First-principles data

rhombohedral BiAlO3 [#161] by HISS => theoretical widest gap near the Fermi level 4.805 eV, theoretical gap between filled and empty levels 4.805 eV
rhombohedral MgIn2SnO6 [#146], neutral Xe at an interstitial site, 40-atom host supercell by LAK => theoretical widest gap near the Fermi level 2.353 eV, theoretical gap between filled and empty levels 2.353 eV
Li2NiO3 [C2/m], Pd substituting for Ni, 1 in 12 by SCAN0 => theoretical widest gap near the Fermi level 3.867 eV, theoretical gap between filled and empty levels 3.867 eV
Al5P2Sb3 [Imm2], neutral Sb vacancy (site 1 of 2), 30-atom cell by B3LYP => theoretical widest gap near the Fermi level 0.803 eV, theoretical gap between filled and empty levels 0.803 eV, net spin moment of the cell 0.999 μB, largest spin moment on one atom 0.149 μB
trigonal Ca2Al2Se5 [#164], neutral Se self-interstitial, 36-atom host supercell by HSE06+D3(BJ) => theoretical widest gap near the Fermi level 1.793 eV, theoretical gap between filled and empty levels 1.793 eV
trigonal Ga2Al2NP3 [#156] by SOGGA11-X => theoretical widest gap near the Fermi level 2.661 eV, theoretical gap between filled and empty levels 2.661 eV
monoclinic CdZn5Se4Te2 [#8] by hybrid DFT (HSE06) => theoretical widest gap near the Fermi level 1.585 eV, theoretical gap between filled and empty levels 1.585 eV
hexagonal Zn3Se2Te [#186], S-for-Te substitution, 16.7% S substitution by DFT (PBEsol) => theoretical widest gap near the Fermi level 0.506 eV, theoretical gap between filled and empty levels 0.506 eV
tetragonal Ga2NP [#115], neutral Ga monovacancy (next to 4 P), 32-atom host supercell by hybrid DFT (HSE06) => theoretical widest gap near the Fermi level 0.488 eV, theoretical gap between filled and empty levels 0.000 eV
triclinic Cu3Nb2O8 [#2] by hybrid DFT (HSE06) (remark: not the ground state; doubtful) => theoretical widest gap near the Fermi level 2.928 eV; vs observed: Cu3Nb2O8 (P-1): band gap = 2.5 eV (film, 145 nm, 295 K, UV-vis absorption edge)
rhombohedral Bi2FeAlO6 [#148], neutral Al-on-Fe antisite defect, 40-atom host supercell by PBE0 (remark: not the ground state) => theoretical widest gap near the Fermi level 3.704 eV, theoretical gap between filled and empty levels 3.704 eV, net spin moment of the cell 15 μB, largest spin moment on one atom 4.177 μB
orthorhombic Mg2SiO4 [#36] by GW (G0W0 from r²SCAN) => theoretical widest gap near the Fermi level 7.680 eV, theoretical gap between filled and empty levels 7.680 eV; vs observed: Mg2SiO4 (forsterite, Pnma): band gap = 8.7 eV (300 K, normal-incidence specular reflectance)